First-principles data

In5AlP4Sb2 in Pmm2, neutral P-on-In antisite (next to 2 P and 2 Sb), 24-atom cell; MVS; computed maximum gap around the Fermi energy: 0.597 eV; computed HOMO-LUMO energy gap ΔE_HL: 0.597 eV
Zr2N2O in Immm, under +3% of biaxial strain in the (100) plane (on the ordered crystal's own axes); evGW0@r²SCAN; computed maximum gap around the Fermi energy: 3.127 eV; computed HOMO-LUMO energy gap ΔE_HL: 3.127 eV
tetragonal silver gallium disulfide, tellurium substitutional on silver, 25% Te; r²SCAN; computed maximum gap around the Fermi energy: 0.371 eV; computed HOMO-LUMO energy gap ΔE_HL: 0.136 eV [measured: undoped AgGaS2 (chalcopyrite, I-42d): band gap = 2.7 eV (298 K)]
NiAs-type magnesium telluride in P6_3/mmc, hexagonal, silicon substitutional on tellurium, 1 in 24; GGA-PBEsol (remark: doubtful); computed maximum gap around the Fermi energy: 0.284 eV [measured: undoped MgTe (phase not stated): band gap = 3.6 eV]
GeSi11 in C222, neutral Li interstitial, 24-atom cell; HSE; computed maximum gap around the Fermi energy: 1.033 eV; computed HOMO-LUMO energy gap ΔE_HL: 0.000 eV
Ca2LaNbO6 (calcium lanthanum niobium oxide) in R3, rhombohedral, phosphorus substitutional on oxygen (next to 2 Ca, 1 La and 1 Nb), 1 in 18; HSE; computed maximum gap around the Fermi energy: 1.421 eV; computed HOMO-LUMO energy gap ΔE_HL: 1.421 eV; total spin magnetic moment of the cell: 1 μB; highest spin moment of any atom: 0.552 μB
NiBa3Sb2O9 in P-3m1, trigonal; r²SCANh; computed maximum gap around the Fermi energy: 1.863 eV; computed HOMO-LUMO energy gap ΔE_HL: 1.863 eV; highest spin moment of any atom: 1.760 μB
ZnTiSiO5 in Cc, Al substituting for Zn, 1 in 4; HSE; computed maximum gap around the Fermi energy: 3.010 eV; computed HOMO-LUMO energy gap ΔE_HL: 1.893 eV; total spin magnetic moment of the cell: 1 μB; highest spin moment of any atom: 0.732 μB
Ga2AlN3 (gallium aluminum nitride) in Pm, monoclinic, neutral gallium vacancy defect (site 4 of 4), 48-atom cell; r²SCAN+D3(BJ); computed maximum gap around the Fermi energy: 1.557 eV; computed HOMO-LUMO energy gap ΔE_HL: 0.554 eV [measured: Ga2AlN3 (alloy, P63mc): band gap = 4.09 eV (film, photoluminescence peak)]
cation-ordered rock-salt trilithium niobate; BLYP; computed maximum gap around the Fermi energy: 4.076 eV; computed HOMO-LUMO energy gap ΔE_HL: 4.076 eV
clinopyroxene MnCaSi2O6, vanadium substitutional on silicon, 1 in 8; r²SCAN (remark: not the ground state); computed maximum gap around the Fermi energy: 0.988 eV; computed HOMO-LUMO energy gap ΔE_HL: 0.988 eV
β-copper(I) gallium oxide, indium substitutional on gallium, 12.5% In; HSE (remark: doubtful: the cell isn't fully relaxed); computed maximum gap around the Fermi energy: 1.075 eV; computed HOMO-LUMO energy gap ΔE_HL: 1.075 eV [measured: CuGaO2 (Pna21): optical gap = 1.47 eV (at an unstated temperature, by diffuse reflectance, on a powder)]
Sr2YTaO6 in P21/c, Hf substituting for Ta, 1 in 4; PBE0; computed maximum gap around the Fermi energy: 4.870 eV; total spin magnetic moment of the cell: 1 μB; highest spin moment of any atom: 0.249 μB [measured: undoped Sr2YTaO6 (P21/c): band gap = 4.7 eV (powder, diffuse reflectance)]
Ba3SeF3 in R-3, rhombohedral, arsenic substitutional on selenium, 1 in 4; CAM-B3LYP (remark: doubtful); computed maximum gap around the Fermi energy: 2.501 eV
OsTlCl6 (osmium thallium chloride) in R-3m, rhombohedral, neutral thallium vacancy defect, 32-atom cell; r²SCAN; computed maximum gap around the Fermi energy: 1.168 eV; computed HOMO-LUMO energy gap ΔE_HL: 0.000 eV
In4Ga2AlAs7 (indium gallium aluminum arsenide) in R3m, rhombohedral, neutral indium vacancy defect (site 3 of 4), 56-atom cell; HSE; computed maximum gap around the Fermi energy: 0.341 eV; computed HOMO-LUMO energy gap ΔE_HL: 0.000 eV